DFT results

1. rhombohedral Li1 S2 Sm1 (space group R-3m, #166): DFT-HSE06 (remark: 4f levels left out) calculated VBM–CBM gap 2.62 eV
2. BaTb2PdO5 (space group P4/mbm): DFT-r2SCAN (remark: 4f levels left out) calculated VBM–CBM gap 2.53 eV
3. La3CuGeSe7 (space group P63): DFT-HSE06 calculated VBM–CBM gap 2.18 eV [expt.: band gap 2.0 eV (hexagonal, approximate value)]
4. thortveitite-type indium germanate: r2SCAN+rVV10 calculated VBM–CBM gap 2.77 eV [expt.: band gap 4.43 eV]
5. trigonal ordered PbI1.5Br0.5 (space group P3m1, #156): r2SCAN+rVV10 calculated VBM–CBM gap 2.56 eV
6. rock-salt CrN (space group Fm-3m): DFT-HSE06 calculated VBM–CBM gap 1.45 eV
7. orthorhombic Al1 As4 Si2 Tl1 (space group Ima2, #46): HSE06+D3 calculated VBM–CBM gap 1.37 eV
8. monoclinic lithium metaplumbate (space group C2/c, #15): HSE06+D3 calculated VBM–CBM gap 2.58 eV
9. MgSO4 (space group Pnma): DFT-HSE06 calculated VBM–CBM gap 7.90 eV
10. orthorhombic Pd2 Pt2 Te1 (space group Cmcm, #63): DFT-r2SCAN calculated VBM–CBM gap 0.00 eV
11. trigonal cesium hexafluorozirconate (space group P-3m1, #164): DFT-r2SCAN calculated VBM–CBM gap 7.70 eV
12. rhombohedral sodium bismuth sulfide (space group R-3m, #166): DFT-HSE06 calculated VBM–CBM gap 2.12 eV [expt.: NaBiS2 (alloy, Fm-3m): band gap 1.4 eV (nanostructure, optical absorption)]
13. WSeBr (space group P-1): r2SCAN+rVV10 calculated VBM–CBM gap 0.54 eV
14. orthorhombic calcium zirconate (space group Pnma, #62): r2SCAN+rVV10 calculated VBM–CBM gap 4.59 eV
15. rhombohedral Ca1 I6 Pb2 (space group R-3m, #166): DD-RSH-CAM with spin-orbit coupling calculated VBM–CBM gap 2.81 eV
16. rhombohedral Cu1 Li1 Nb2 S4 (space group R-3m, #166): DFT-r2SCAN calculated VBM–CBM gap 0.87 eV
17. cubic F6 Rb2 Se1 (space group Fm-3m, #225): DD-r2SCANH with spin-orbit coupling calculated VBM–CBM gap 8.09 eV
18. orthorhombic Al1 K2 Na1 P2 (space group Ibam, #72): DFT-HSE06 calculated VBM–CBM gap 2.35 eV
19. cubic Ac1 P1 Pt1 (space group P2_13, #198): DFT-r2SCAN calculated VBM–CBM gap 0.12 eV
20. monoclinic I2 O1 Ta1 (space group C2/m, #12): HSE06+D3 calculated VBM–CBM gap 1.68 eV
21. orthorhombic Cd1 Lu2 S4 (space group Pnma, #62), no spin: r2SCAN+rVV10 calculated VBM–CBM gap 2.64 eV [expt.: Cd1 Lu2 S4 (Fd-3m): band gap 2.5 eV (powder, 300 K, optical)]
22. orthorhombic thallium oxychloride (space group Pmmn, #59): DFT-HSE06 calculated VBM–CBM gap 1.87 eV
23. trigonal As4 Be4 Ca1 Mg1 (space group P-3m1, #164): DFT-HSE06 calculated VBM–CBM gap 1.16 eV
24. LiCrGeO4 (space group P2/m): r2SCAN+U calculated VBM–CBM gap 2.59 eV
25. triclinic Cl3 Mo1 Nb1 O4 (space group P1, #1): DFT-HSE06 calculated VBM–CBM gap 3.22 eV
26. rhombohedral Au3 K3 Sb2 (space group R-3m, #166): DFT-HSE06 calculated VBM–CBM gap 1.39 eV
27. matlockite-type strontium fluorobromide: DD-r2SCANH with spin-orbit coupling calculated VBM–CBM gap 7.96 eV
28. double perovskite Ba2MnMoO6 (space group Fm-3m): r2SCAN+U calculated VBM–CBM gap 1.53 eV
29. cubic lead antimonate: DFT-r2SCAN calculated VBM–CBM gap 0.00 eV
30. tetragonal lithium aluminum telluride (space group I-42d, #122): DFT-HSE06 calculated VBM–CBM gap 3.09 eV
31. beta-magnesium molybdate (space group C2/m, #12): DFT-r2SCAN calculated VBM–CBM gap 4.11 eV [expt.: optical gap 4.97 eV (the energy at which the edge's Urbach tails converge, from 100 to 500 K, by optical absorption, on a single crystal)]
32. monoclinic Br6 Na3 Sc1 (space group P2_1/c, #14): r2SCAN+rVV10 calculated VBM–CBM gap 3.60 eV